HfS2 (space group Pa-3) by DFT-LDA -> theoretical band gap Eg 0.40 eV [expt.: HfS2 (CdI2-type layered hexagonal, P-3m1): band gap = 2.01 eV (single crystal, 300 K, optical absorption)]
BaScRhO6 (space group P-31c), -3% biaxial strain in the (0001) plane by r2SCAN meta-GGA -> out-of-plane strain ε⊥ for the (0001) orientation 3.836 %
AgSnBi2Te4 (space group P2/m), at 8 GPa by r2SCAN meta-GGA -> density of states within about 0.2 eV of the Fermi energy 0.377 states/eV per atom
ZnCd2PbSe4 (space group Cm), biaxially strained by -0.8% in the (010) plane by HSE06 hybrid DFT -> theoretical band gap Eg 0.97 eV
HgSn2Pb2Te5 (space group P1) by PET-OMAD-S (machine-learned potential) (remark: without LO-TO splitting) -> maximum zone-center phonon frequency (no LO-TO splitting) 110 cm⁻¹
Ge3Si2C (space group Cm) by HSE06 hybrid DFT -> density of states within about 0.2 eV of the Fermi energy 0.026 states/eV per atom
CuPd2W (space group Fmmm) by r2SCAN meta-GGA -> E_form 0.13 eV atom⁻¹
Zr2PdCu (space group P4/mmm) by PBEsol+DMFT -> largest persistent d-electron local moment in the paramagnet 0.023 μ_B, maximum instantaneous local moment of a d shell 0.815 μ_B, quasiparticle mass enhancement 1.005